Calculated properties

* ordered Mg0.25Zn0.75O in P3m1, +1.6% uniaxial strain parallel to [1-100]: WC electron effective mass 0.21 m₀
* pyrite-type zinc diselenide in Pa-3: PBE+D3(BJ) calculated bandgap energy 0.75 eV
* C14 TaMn2, +1.6% (0001) biaxial strain: PBE density of states within about 0.4 eV of the Fermi energy 1.451 states/eV per atom
* MgFeCo4O8 in I-4m2: r2SCAN net spin moment 0.29 μ_B/atom
* HfZrTi2O8 in P422, -3% uniaxial strain along [110]: r2SCAN atomic volume 10.4 Å^3/atom
* Ga4As3Bi in Pmm2, -1.5% (001) biaxial strain: PBEsol atomic volume 24.3 Å^3/atom
* delta′-niobium mononitride in P6_3/mmc, (11-20) biaxial strain, ε_∥ = -3%, ε_⊥ = 0: PBE mean nearest-neighbour (NN) spacing 2.155 Å, shortest center-to-vertex distance in the Nb coordination polyhedron 2.155 Å, longest Nb–neighbour distance in the first coordination sphere 2.173 Å
* Ca3Cd8 in Im-3m: MACE-MPA-0 (machine-learned potential) bulk modulus 38 GPa
* WSSe in P3m1: HSE06@PBE calculated E_g (direct) 1.471 eV [experiment: WSSe (alloy, P63/mmc): optical gap = 1.77 eV (1 layer, micro-photoluminescence peak)]
* B6P (boron subphosphide) in R-3m, under 3 GPa pressure: PET-OMat-S (machine-learned potential) (remark: without LO-TO splitting) highest optical phonon frequency at Γ 1053 cm-1
* B1 zinc(II) oxide, +1% uniaxial strain parallel to [110]: PBEsol (remark: without LO-TO splitting) highest optical phonon frequency at Γ 255 cm-1 [experiment: ZnO (P63mc): highest zone-centre phonon = 552 cm⁻¹ (the silent B1 mode, at 10 K, by inelastic neutron scattering, on a single crystal)]
* VSnS2Se2 in P3m1, fixed NbSnS2Se2 cell: PBE density of states within about 0.2 eV of the Fermi energy 0.446 states/eV per atom, spin polarisation of the electronic states near the Fermi level 80.27 %, maximum atom-resolved spin moment 1.298 μB